Computed values

Compound  Space group  Method  Remark  Result  measured
Ti2GaSi  P4/mbm  r2SCAN meta-GGA  -  average volume per atom 15 Å3/atom  -
triclinic scandium indium oxide ScIn$_{3}$O$_{6}$  P$\bar{1}$, triclinic  r2SCAN meta-GGA  -  theoretical density 6.29 g/cc; energy above the lowest-energy combination of other phases 12 meV/atom; E$_{coh}$ per atom 5.17 eV atom⁻¹  -
layered MnLi$_{2}$O$_{3}$  -  r2SCAN+U  the magnetic order is undecided  largest atom-resolved magnetic moment 2.61 μB; net magnetization 0.00 T; magnetic energy difference ΔE = E$_{other}$ − E$_{FM}$ (lowest-energy other order) -0.4 meV per magnetic atom  ordered moment = 2.29 μB (for Mn, roughly, at 10 K, by neutron diffraction, on a single crystal)
orthorhombic strontium gallium sulfide SrGa$_{2}$S$_{4}$  Ama2, orthorhombic  r2SCAN meta-GGA  -  net magnetic moment μ 0.0 Bohr magnetons per atom  -
hexagonal aluminum carbide Al$_{3}$C  P6$_{3}$22, hexagonal  r2SCAN meta-GGA  -  net magnetic moment μ 0.0 Bohr magnetons per atom  -
In2Ge3Sb2  R-3m  r2SCAN+rVV10  -  ΔH$_{f}$ 0.1 eV atom⁻¹  -
V2RuAg  P4/nmm  r2SCAN meta-GGA  -  ΔH$_{f}$ -0.3 eV atom⁻¹  -
tetragonal Mn-Ni-Cu-Au compound Mn$_{4}$Ni$_{3}$Cu$_{8}$Au  P4mm, tetragonal  r2SCAN meta-GGA  -  ΔH$_{f}$ -0.1 eV atom⁻¹  -
SrNiN  Pnma  r2SCAN meta-GGA  -  theoretical density 5.11 g/cc; energy above the lowest-energy combination of other phases -36 meV/atom; E$_{coh}$ per atom 4.40 eV atom⁻¹; DOS at E$_{F}$ 0.07 per eV per atom  -
tetragonal Sr-Cu-In compound SrCuIn$_{5}$  P4/mmm, tetragonal  r2SCAN meta-GGA  -  theoretical density 6.91 g/cc; energy above the lowest-energy combination of other phases 71 meV/atom; E$_{coh}$ per atom 2.77 eV atom⁻¹; DOS at E$_{F}$ 0.46 per eV per atom  -
orthorhombic vanadium oxide V$_{2}$O$_{5}$  Pnma, orthorhombic  r2SCANh  -  ΔH$_{f}$ -2.5 eV atom⁻¹  V2O5 (Pmmn): formation enthalpy = -373 kcal/mol (298 K)
Sn3VO5  P4mm  r2SCAN+U+rVV10  -  theoretical density 6.10 g/cc; energy above the lowest-energy combination of other phases 70 meV/atom  -
Ge3Se4  P-3  r2SCAN meta-GGA  -  ΔH$_{f}$ -0.3 eV atom⁻¹  -
monoclinic TiVO$_{7}$N  P2$_{1}$/m, monoclinic  r2SCAN+rVV10  -  average volume per atom 13 Å3/atom  -
tetragonal chromium manganese germanide Cr$_{2}$MnGe  P4/mmm, tetragonal  r2SCAN meta-GGA  -  largest atom-resolved magnetic moment 3.76 μB; net magnetization 0.56 T; absolute DOS spin polarization at E$_{F}$ 8 %; magnetic energy difference ΔE = E$_{other}$ − E$_{FM}$ (lowest-energy other order) -298.6 meV per magnetic atom  -
triclinic strontium silver fluoride Sr$_{2}$AgF$_{7}$  P$\bar{1}$, triclinic  r2SCAN meta-GGA  -  calculated band gap 1.4 eV  -